Computed values

GGA-PBE predicts that the (11-20) surface of HfZrN2 [P-6m2] (6.3 Å film) has a surface energy γ of 2.4 J/m2.
PBE+D3(BJ) predicts that a 2D form of ordered SnSe$_{1.25}$S$_{0.75}$ [Cm, monoclinic] (2L) has a computed E$_{g}$ (direct) of 0.858 eV.
PBE+D3(BJ) gives Mo$_{2}$S$_{3}$Se$_{5}$W$_{2}$ [P3m1, trigonal] an a-axis lattice constant of 3.229 Å and a c lattice constant of 25.05 Å.
r²SCAN predicts that substitutional silicon on the gallium site (site 1 of 2) in AlGa$_{2}$In$_{3}$N$_{6}$ [Cm, monoclinic] (site fraction 1/6) has an a-axis lattice constant of 12.25 Å, a b lattice parameter of 3.320 Å, a c lattice constant of 8.022 Å, an average distance from the dopant site to its 4 nearest neighbors of 1.798 Å and a ΔV/V (per-atom volumes) of -0.611 %.
HSE06@PBE predicts that C substituting for N (site 1 of 2) in BN [P-6m2] (1 in 18) has a computed widest band gap in the vicinity of the Fermi level of 3.212 eV, a computed occupied-unoccupied gap of 1.593 eV, a total spin magnetic moment of the cell of 1 Bohr magnetons and a max. atomic spin moment m$_{s}$ of 0.177 Bohr magnetons. Experimentally, undoped BN (P-6m2) has an optical gap of 6.04 eV (deep-UV cryogenic micro-photoluminescence of the exciton).
GGA-PBEsol predicts that the (11-20) surface of ZrNbCN [R3m] (9.6 Å film) has a mean distance to the closest neighbouring atom of 2.144 Å, a film thickness measured between the outermost atomic centers of 7.963 Å and a smallest interatomic separation of 2.063 Å.
GFN1-xTB (tight binding) predicts that CSi$_{7}$ [R3m, rhombohedral] has a D(E) averaged from about 0.4 eV below to about 0.4 eV above E$_{F}$ of 0.079 states/eV per atom.
HSE06@PBE gives a 2D form of BiTe$_{3}$Y [R3m, rhombohedral] (1-layer) a computed E$_{g}$ (direct) of 1.843 eV.
r²SCAN gives SnSi4GeC6 [Cm] an enthalpy of formation of 0.0 eV per atom.
revPBE gives the (110) surface of CsCl-type LiAg [Pm-3m] (9.0 Å film) a work function φ of 3.4 eV.
SevenNet-0 (machine-learned potential) gives In substituting for Cd in CdZnO2 [P3m1] (1 in 9) a ΔE$_{sub}$ of -1.0 eV.
r²SCAN gives substitutional gallium on the silicon site in zincblende CSi (site fraction 1/16) (remark: doubtful) an average distance from the dopant site to its 4 nearest neighbors of 2.003 Å.
GGA-PBE gives substitutional tungsten on the titanium site in CoGa$_{5}$Ti [P4/mmm, tetragonal] (site fraction 1/4) an a-axis lattice constant of 4.106 Å, a c lattice constant of 6.448 Å, an average distance from the dopant site to its 14 nearest neighbors of 2.890 Å and a ΔV/V (per-atom volumes) of -0.158 %.
EAM (force field) gives the (100) surface of Cu3Al [Pmmn] (6.4 Å film) a surface energy γ of 1.2 J/m2.
AM05 gives a (111) thin film of Ni (thickness ≈ 14 Å) a work function φ of 5.1 eV.
DFT-LDA gives a neutral native antimony interstitial in Al$_{6}$As$_{4}$PSb [C222, orthorhombic] (calculated in a cell of 24 atoms) a computed occupied-unoccupied gap of 0.000 eV.
GGA-PBEsol predicts that Ir$_{3}$Rh [I4/mmm, tetragonal] has an a-axis lattice constant of 3.818 Å, a c lattice constant of 7.641 Å, a crystal density of 20.27 g/cm3, a mean distance to the closest neighbouring atom of 2.700 Å and a smallest interatomic separation of 2.700 Å.
GGA-PBEsol predicts that the CdMnTe$_{2}$ (10-10) surface [P-3m1, trigonal] (14.7 Å thick layer) (remark: not the ground state; doubtful: it includes the strain energy of another functional's geometry) has a surface energy γ of 0.5 J/m2.
GGA-PBE predicts that a neutral vacancy on the arsenic sublattice in Al$_{3}$AsP$_{2}$ [P3m1, trigonal] (24-atom supercell, referenced to the pure elements) (remark: doubtful: it includes the strain energy of another functional's geometry) has a defect formation enthalpy ΔH$_{f}$ of 3.7 eV.
LDA (VWN) predicts that the CoNi (110) surface [P4/mmm, tetragonal] (6.9 Å thick layer) has a net magnetization of 1.2 Bohr magnetons per atom.
HSE predicts that the (001) surface of GeSiO4 [P-421m] (16.7 Å film) has a computed energy band gap of 2.8 eV.
optB88-vdW gives Sn4Hf3GeN8 [Pm] an effective mass of electrons of 0.59 m0.
r²SCAN predicts that substitutional molybdenum on the titanium site in Au$_{4}$Ti [C2/m, monoclinic] (site fraction 1/6) has a D(E) averaged from about 0.4 eV below to about 0.4 eV above E$_{F}$ of 0.506 states/eV per atom, a spin polarization near the Fermi level of 22.35 %, a total spin magnetic moment of the cell of 3.335 Bohr magnetons and a max. atomic spin moment m$_{s}$ of 2.219 Bohr magnetons.
r²SCAN predicts that neutral hydrogen in an interstitial position in orthorhombic BCr (calculated in a cell of 24 atoms) has a D(E) averaged from about 0.4 eV below to about 0.4 eV above E$_{F}$ of 0.604 states/eV per atom.